| Compound | Space group | System | Theory | Remark | Result | experimental value |
|---|---|---|---|---|---|---|
| wurtzite ZnTe | P6₃mc | - | PBEsol | - | bulk modulus 50 GPa | ZnTe (cubic ZnS type, F-43m): bulk modulus = 51 GPa (mean cation polyhedral modulus, equals crystal's by symmetry) |
| fcc Au | - | - | PBE | - | electronic density of states near the Fermi level (within about 0.4 eV) 0.301 states/eV per atom | - |
| AlB2-type YB₂ | - | -1.2% biaxial strain in the (0001) plane | PBEsol | - | electronic density of states near the Fermi level (within about 0.2 eV) 0.338 states/eV per atom; average electron speed at the Fermi level 6.043 10⁵ m/s; directionally averaged bare plasma frequency 5.404 eV; ħω_p,ab 5.664 eV; ωp ∥ c 4.845 eV; bulk resistivity × MFP, directional mean 10.69 10⁻¹⁶ Ω m² | - |
| body-centered cubic Nb | - | at 6 GPa | PET-OMAD-S (machine-learned potential) | - | Voigt–Reuss–Hill shear modulus 25.32 GPa; VRH Young's modulus 72.35 GPa; elastic stiffness c11 222.9 GPa; elastic stiffness c12 141.1 GPa; elastic stiffness c44 18.19 GPa; Voigt-Reuss-Hill Poisson ratio ν_VRH 0.428 | Nb (Im-3m): Young's modulus = 105 GPa (293 K, isotropic aggregate); Nb (Im-3m) at ambient pressure: shear modulus = 37.3 GPa (293 K), Poisson's ratio = 0.38; Nb (bcc, Im-3m) at ambient pressure: C11 = 246 GPa, C44 = 28 GPa (single crystal, ultrasonic); Nb (cubic, Im-3m) at ambient pressure: C12 = 134 GPa (single crystal, 298 K) |
| trigonal Zn₂CaP₂ | P3̄m1 | -2% uniaxial strain along [0001] | RPBE+D3 | - | V/N 19.0 Å³ per atom | unstrained Zn2CaP2 (P-3m1): volume = 19.31 Å³/atom (diffraction) |
| zinc-blende AlAs | F4̄3m | at 2 GPa | GFN1-xTB (tight binding) | - | V/N 21.1 Å³ per atom | AlAs (F-43m) at ambient pressure: volume = 22.67 Å³/atom (diffraction) |
| cubic LaB₆ | Pm3̄m | -0.8% biaxial strain in the (001) plane | WC | - | electronic density of states near the Fermi level (within about 0.2 eV) 0.128 states/eV per atom | - |
| NiAs-type SnCu | P63/mmc | - | rev-vdW-DF2 | doubtful | average electron speed at the Fermi level 9.142 10⁵ m/s | - |